Calculated properties

AsBa2Cs3O12W2 [P-1, #2] by r²SCAN0 → volume 21.4 Å³ per atom
As4SiSnZn2 [I-42m, #121] by r²SCAN+rVV10 → volume 23.0 Å³ per atom
AlBaLaO4 [P2_12_12_1, #19] by r2SCAN meta-GGA → volume 14.9 Å³ per atom
DyRhZn2 [Fm-3m] by DFT (PBEsol) → volume 16.4 Å³ per atom
InHfS2 [P63/mmc] by rev-vdW-DF2 → volume 21.8 Å³ per atom
zinc cyanamide [I-4m2, #119] by r²SCAN+rVV10 → volume 12.8 Å³ per atom; vs observed: ZnCN2 (I-42d): volume = 13.16 Å³/atom (293 K, diffraction)
NPbSc2 [P6_3/mmc, #194] by DFT (PBEsol) → volume 17.1 Å³ per atom
AgAu3Rb3 [Cmcm, #63] by r2SCAN meta-GGA → volume 31.7 Å³ per atom
YAsSe [Cmce] by r2SCAN meta-GGA → volume 22.4 Å³ per atom
Bi8Se [P-3m1, #164] by r²SCAN+rVV10 → volume 32.8 Å³ per atom
Y2AlTeSeBr5 [C2] by r2SCAN meta-GGA → volume 35.1 Å³ per atom
Ba2FKO4Si [I4/mcm, #140] by r2SCAN meta-GGA → volume 16.6 Å³ per atom
BaTe3Zr [Pnma, #62] by r²SCAN+rVV10 → volume 34.5 Å³ per atom
BBa3N3 [Cmcm, #63] by r2SCAN meta-GGA → volume 21.0 Å³ per atom
Cu6Mg2Si3 [Ibam, #72] by r2SCAN meta-GGA → volume 13.4 Å³ per atom
ottemannite tin sesquisulfide [Pnma, #62] by r²SCAN+rVV10 → volume 23.8 Å³ per atom; vs observed: volume = 23.34 Å³/atom (diffraction)
Cr2Ge2Ni2O9 [P-3c1, #165] by HSE06 hybrid DFT → volume 9.5 Å³ per atom
BBa2Ir [Cmcm, #63] by optB86b-vdW → volume 36.1 Å³ per atom
CoTaRe2O5 [Pm] by r²SCAN+U → volume 11.2 Å³ per atom
Cl3NORu [Cmcm, #63] by optB86b-vdW → volume 20.3 Å³ per atom
AlBiMgTe [R3m, #160] by r²SCAN+rVV10 → volume 32.6 Å³ per atom
Cs2GeHg [Cmcm, #63] by r²SCAN+rVV10 → volume 39.7 Å³ per atom
Be2GaLiO4 [I-42m, #121] by r2SCAN meta-GGA → volume 8.5 Å³ per atom
N14Sc9Ti4 [P-1, #2] by r2SCAN meta-GGA → volume 11.1 Å³ per atom
Zr3Ta2Ge3 [P63/mcm] by r2SCAN meta-GGA → volume 18.5 Å³ per atom
SbSn3Te2 [Immm, #71] by r²SCAN+rVV10 → volume 30.4 Å³ per atom
Mg9Ni16O32 [R3, #146] by r²SCAN+U → volume 9.8 Å³ per atom
B2BeP4Si [I-4, #82] by r2SCAN meta-GGA → volume 14.0 Å³ per atom
NiAs-type ScTe [P63/mmc] by r²SCAN+rVV10 → volume 25.3 Å³ per atom
CErFe2Ga2 [P4/mmm, #123] by r2SCAN meta-GGA → volume 13.8 Å³ per atom
CdCuO2 [P4/mmm, #123] by r²SCAN+U → volume 11.5 Å³ per atom
GeTe2 [P-3m1] by rev-vdW-DF2 → volume 27.8 Å³ per atom